First-principles data

ZrSn3Se8 in P2/m was studied in DFT-LDA, where its density of states within about 0.4 eV of the Fermi level equals 0.263 states/eV per atom.

Within DFT (PBEsol), rhombohedral bismuth ferrite in R3c (-1% biaxial strain in the (10-10) plane) (remark: without LO-TO splitting) is found to have a top optical phonon of 567 cm⁻¹. As measured, unstrained BiFeO3 (rhombohedral R3c) has a highest zone-centre phonon of 525 cm⁻¹ (bulk sample, E mode, Raman spectroscopy).

Within DFT (PBEsol), orthorhombic TiVMo2N2 in Imm2 is found to have a density of states within about 0.2 eV of the Fermi level of 0.535 states/eV per atom, a shear modulus (Hill average) of 149.1 GPa, a Young's modulus (Hill average) of 377.4 GPa, a Drude plasma energy (mean over directions) of 4.286 eV, a resistivity times mean free path, ρλ (mean over directions) of 10.51 10⁻¹⁶ Ω m² and a Poisson's ratio (Hill average) of 0.265.

rhombohedral InGa3PAs3 in R3m (+1% uniaxial strain along [1-100]) was studied in r2SCAN meta-GGA, where its lowest optical phonon at the zone centre (negative if imaginary) equals 43.94 cm⁻¹.

Within WC, tetragonal MgY2Al7 in P-4m2 is found to have a theoretical band gap of 0.00 eV.

Within PET-OMat-S (machine-learned potential), CsPbCO3F in P-6m2 (remark: without LO-TO splitting) is found to have a top optical phonon of 1387 cm⁻¹. Measurements on it find a highest zone-centre phonon of 1407 cm⁻¹ (vibrational spectroscopy).

PdRh3Co6 in Amm2 was studied in DFT (PBEsol), where its energy of mixing from Rh2Co3 and Pd2Co3 in the I4/mmm structure equals 21.65 meV/atom, its Poisson's ratio (Hill average) equals 0.290, its longitudinal speed of sound in a polycrystal equals 6.086 km/s, its transverse speed of sound in a polycrystal equals 3.309 km/s and its elastic Debye temperature equals 481.7 K.

orthorhombic Al2PSb in Pmc21 (-0.5% biaxial strain in the (001) plane) was studied in DFT (PBEsol) (remark: without LO-TO splitting), where its top optical phonon equals 424 cm⁻¹.

Within DFT-LDA, tetragonal CsClF in I4/mmm is found to have an energy of formation of -2.07 eV per atom.

Within DFT-LDA, monoclinic Ga2Ge2TeS in P2/m is found to have an energy of formation of -0.32 eV per atom.

Within r2SCAN meta-GGA, cubic ScNiAs in F-43m (remark: without LO-TO splitting) is found to have a top optical phonon of 267 cm⁻¹.

Within PBEsol0, orthorhombic GaAl2P2As in Imm2 is found to have a theoretical band gap of 2.71 eV.

Within r2SCAN+D3(BJ), Y2SSe2 in R-3m (remark: without LO-TO splitting) is found to have a top optical phonon of 267 cm⁻¹.

tetragonal NbCr7 in I4/mmm was studied in r2SCAN meta-GGA, where its lowest optical phonon at the zone centre (negative if imaginary) equals 164.0 cm⁻¹.

tetragonal Ca2RuGaN in P4/mmm was studied in RPA@r2SCAN, where its energy of formation equals -0.43 eV per atom.

Within SOGGA, orthorhombic Y3AgAu2Cu3In3 in Imm2 is found to have an energy of formation of -0.47 eV per atom.

monoclinic ZrW2S5Se in Cm (+0.75% biaxial strain in the (001) plane) was studied in r2SCAN+rVV10, where its lowest optical phonon at the zone centre (negative if imaginary) equals 58.49 cm⁻¹.

orthorhombic WRh in Pmma (+1.2% biaxial strain in the (010) plane) was studied in r2SCAN+SOC, where its density of states within about 0.2 eV of the Fermi level equals 0.723 states/eV per atom, its mean Fermi velocity equals 5.083 10⁵ m/s, its energy relative to the unstrained cell equals 8.656 meV/atom and its mean in-plane stress, positive in tension equals 7.735 GPa.

Ti2NbAl3 in P-6m2 was studied in r2SCAN meta-GGA, where its energy of formation equals -0.26 eV per atom.

Within BLYP, wurtzite zinc oxide in P63mc is found to have a lowest optical phonon at the zone centre (negative if imaginary) of 84.40 cm⁻¹.

Within rVV10, orthorhombic PbZnS2 in Pmn21 (remark: doubtful: the gap is so narrow that the bands may be inverted) is found to have a hole mass (harmonic mean over directions) of 0.375 m_e.

Within RS-DDH, tetragonal CsCuGe2 in P42/mmc is found to have a theoretical band gap of 1.59 eV.

Within r2SCAN meta-GGA, orthorhombic W2Co3Al in Cmmm is found to have a lattice constant a of 4.219 Å, a lattice constant b of 13.00 Å, a lattice constant c of 2.705 Å, a density of 12.79 g/cm³, a mean distance to the nearest neighbour of 2.431 Å and a shortest distance from Al to its first shell of neighbours of 2.332 Å.

Within DFT (PBEsol), Mg2Cd2STe3 in Pmm2 is found to have a lowest optical phonon at the zone centre (negative if imaginary) of 35.46 cm⁻¹.